DFT results

* MoHfTi2C4 (C2/m, monoclinic): r2SCAN incompressibility 278 GPa
* CrMo5N6 (C2/m, monoclinic): PBEsol density of states N(E) averaged over approximately EF ± 0.4 eV 0.580 states/eV per atom, near-EF spin polarization 13.22 %, maximum site-projected spin moment 2.330 μ_B
* NpSbSe (P4/nmm): LDA density of states N(E) averaged over approximately EF ± 0.2 eV 2.363 states/eV per atom, near-EF spin polarization 85.63 %, maximum site-projected spin moment 3.673 μ_B
* Ta2MoS4Se2 (P-6m2): LDA V/N 19.1 Å³/atom
* Ni2Co4WMo (Cmmm, orthorhombic), biaxially strained by +2.4% in the (010) plane: v2-sregTM density of states N(E) averaged over approximately EF ± 0.2 eV 1.156 states/eV per atom
* PbCd3Se2S2 (P1), P1 order with 68% unlike pairs: SevenNet-l3i5 (machine-learned potential) V/N 29.2 Å³/atom
* Zn4CuBa5 (P4/mmm, tetragonal): PET-MAD-S 1.6 (machine-learned potential) formation enthalpy -0.14 eV per atom
* NbBiCa2O6 (C2/m, monoclinic): PBEsol hole effective mass mh* harmonically averaged over directions 0.527 mₑ
* α-WC, biaxially strained by +1.5% in the (11-20) plane: LDA V/N 10.3 Å³/atom; vs experimental value: unstrained WC (P-6m2): volume = 10.38 Å³/atom (diffraction)
* USrBa2O6 (Fm-3m, cubic): optB86b-vdW (remark: doubtful) hole effective mass mh* harmonically averaged over directions 1.498 mₑ
* HgPdCs2Br6 (I4/mmm, tetragonal), under uniaxial strain of -3% in the [100] direction: HSE06 length of lattice vector c 11.47 Å, ρ_calc 4.814 g/cc, average nearest-neighbor distance 2.745 Å, minimum first-shell distance around Br 2.449 Å, distance from bromine to the furthest atom in its first coordination sphere 2.463 Å, average Poisson strain 1.013 %
* LiRbGeF6 (P312, trigonal), biaxially strained by +3% in the (11-20) plane: HSE06+BSE exciton binding energy (lowest direct state) 3.207 eV, lowest optically allowed excitonic transition energy 6.178 eV, onset of the high-absorption region (α ≥ 10/μm) 6.017 eV, reflectance R at λ = 589 nm 3.168 %, index of refraction n for 589 nm light 1.433
* CuLaSe (P4/nmm, tetragonal): MS0 computed Eg 0.00 eV
* NiPtTi2Si2 (R3m, rhombohedral), under uniaxial strain of +1.2% in the [11-20] direction: HSE06 computed lowest direct bandgap 1.770 eV, median photon energy of the optical transitions 3.483 eV
* LiYBr4 (P2/m), +1% uniaxial strain along [010]: HSE06+BSE exciton binding energy (lowest direct state) 0.803 eV, n at 589 nm including e–h interaction 2.023
* L12 Pt3Zr: r2SCAN incompressibility 243 GPa
* NbTiCrN3 (I4mm, tetragonal): SevenNet-0 (machine-learned potential) (remark: not the ground state) VRH shear modulus G 86.17 GPa, Hill-averaged Young's modulus 234.7 GPa, elastic stiffness coefficient c11 400.7 GPa, elastic stiffness coefficient c12 290.3 GPa, elastic stiffness coefficient c13 174.1 GPa, elastic stiffness coefficient c33 470.4 GPa
* Bi2Se2ICl (P3m1, trigonal): LDA (remark: doubtful: it includes the strain energy of another functional's geometry) formation enthalpy -0.70 eV per atom
* Sc3InAl2N6 (Amm2), +2.4% uniaxial strain along [010]: AM05 computed lowest direct bandgap 0.723 eV
* Pt2Ti2SiGe (P2_1/m, monoclinic), pressurized to 8 GPa: HSE06 (remark: doubtful: the average over energy may be far from the value at the Fermi level itself, and can even change the other way) density of states N(E) averaged over approximately EF ± 0.4 eV 0.199 states/eV per atom
* SnZn6SSe6 (R3m, rhombohedral): PBEsol (remark: without LO-TO splitting) ω_max(Γ) 301 1/cm
* Hg4PbS3Se2 (C2/m, monoclinic): N12 density of states N(E) averaged over approximately EF ± 0.2 eV 0.135 states/eV per atom
* IrAl2 (Fm-3m), -2% uniaxial strain along [111]: r²SCAN-L V/N 16.6 Å³/atom
* TaNiPt (C2/m), at 4.5 GPa: r2SCAN (remark: doubtful: the average over energy may be far from the value at the Fermi level itself, and can even change the other way) density of states N(E) averaged over approximately EF ± 0.4 eV 0.410 states/eV per atom
* BaMgAgGa (R3m): PBEsol density of states N(E) averaged over approximately EF ± 0.2 eV 0.637 states/eV per atom, average vF 3.492 10⁵ m/s
* Co2TiHfGe4 (P4mm, tetragonal): HSE06 lowest optical-branch frequency at the BZ center (negative for an imaginary mode) 95.57 1/cm
* CdK2Cs2AsP (R-3m, rhombohedral), ordering with R-3m symmetry, 100% of pairs unlike: HSE06 formation enthalpy -0.41 eV per atom
* Ga5NiSc (P4/mmm, tetragonal): mBEEF V/N 16.0 Å³/atom
* rock-salt GaP (Fm-3m): HSEsol+SOC V/N 16.3 Å³/atom; vs experimental value: GaP (F-43m): volume = 20.24 Å³/atom (diffraction)
* gupeiite (Fe3Si): HSEsol V/N 11.4 Å³/atom; vs experimental value: volume = 11.24 Å³/atom (diffraction)
* Ga2Rb2As2O (C2/m, monoclinic), keeping the Rb2In2As2O lattice: HSE06 computed lowest direct bandgap 1.114 eV, median photon energy of the optical transitions 4.502 eV
* ReMoS2Te2 (Imm2, orthorhombic): PBEsol V/N 21.3 Å³/atom